DFT results

| compound | space group | system | functional | remark | result | measured |
|---|---|---|---|---|---|---|
| Ti13Cr8Al9 | R3m | - | DFT-PBE | - | calculated E_g sampled on the k-grid (possibly larger than the full-zone gap, set to 0 when less than 0.1 eV) 0.00 eV | - |
| GaAuTe2 | P-3m1 | - | r2SCAN+rVV10 | - | mean atomic volume 24.5 A^3/atom | - |
| boron nitride | - | freestanding sheet, uniaxial strain ε_xx = +2.4%, x ∥ shortest lattice vector | DFT-PBE | - | E_vac − E_VBM 5.85 eV | - |
| Zn2HgSeTe2 | P3m1 | pressure: 4 GPa | Stillinger-Weber (force field) | without LO-TO splitting | top zone-centre optical mode 321 cm^-1 | - |
| ordered Sc0.5Al0.5N | R-3m | - | DFT (LDA) | - | crystallographic density D_x 4.348 g/cm³; mean nearest-neighbour distance 2.096 angstrom; length of lattice vector a 3.011 angstrom; unit-cell edge length c 14.59 angstrom; mean bond length between the Al site and its 6 nearest neighbours 2.068 angstrom | - |
| face-centered cubic palladium | - | - | DFT-PBE | - | mean atomic volume 15.3 A^3/atom | volume = 14.75 Å³/atom (diffraction) |
| WC-type hafnium nitride | - | - | DFT-PBE | - | electronic density of states near the Fermi level (within about 0.2 eV) 0.791 states/eV per atom; average Fermi velocity 3.340 10⁵ m/s; E − E_rocksalt 386.2 meV/atom | - |
| CuInO2 | P4mm | on the lattice of CuGaO2 | optB88-vdW | - | electronic density of states near the Fermi level (within about 0.2 eV) 0.322 states/eV per atom; average Fermi velocity 5.305 10⁵ m/s | - |
| NbTiSi2 | Pmmm | - | PW91 | - | enthalpy of formation -0.42 eV per atom | - |
| Ni2PtPd | C2/m | -3% biaxial strain in the (001) plane, other dimensions held | DFT-PBEsol | - | electronic density of states near the Fermi level (within about 0.2 eV) 1.427 states/eV per atom; average Fermi velocity 2.730 10⁵ m/s; spin polarisation of the electronic states near the Fermi level -61.50 %; maximum atom-resolved spin moment 0.739 μB; strain energy 41.90 meV/atom; mean in-plane stress σ_∥ (positive = tensile) -18.72 GPa | - |
| dolomite-type CaB2SnO6 | - | pressure: 8 GPa | AM05 | doubtful | hole effective mass (harmonic mean over directions) 2.574 m0 | - |
| GeSi2O6 | C222 | (100) biaxial strain, ε_∥ = +2%, ε_⊥ = 0 | optB88-vdW | doubtful | hole effective mass (harmonic mean over directions) 3.073 m0 | - |